r²SCAN gives CuNa2F4 (P21/c, no. 14) a lattice parameter a of 3.260 Å, a lattice parameter b of 9.167 Å, a unit-cell parameter c of 5.580 Å, a density ρ of 3.698 g cm⁻³, an avg. NN distance r_NN of 2.014 Å and an angle between the a and c axes of the conventional cell of 92.27 degrees. Measurements on CuNa2F4 (P21/c) find a = 3.267 Å (single crystal, single-crystal X-ray diffraction, on the paper's own axes).

MS-B86bl gives the (001) surface of NbCuTe2 (P21/m) (6.9 Å film) an electron work function of 4.1 eV.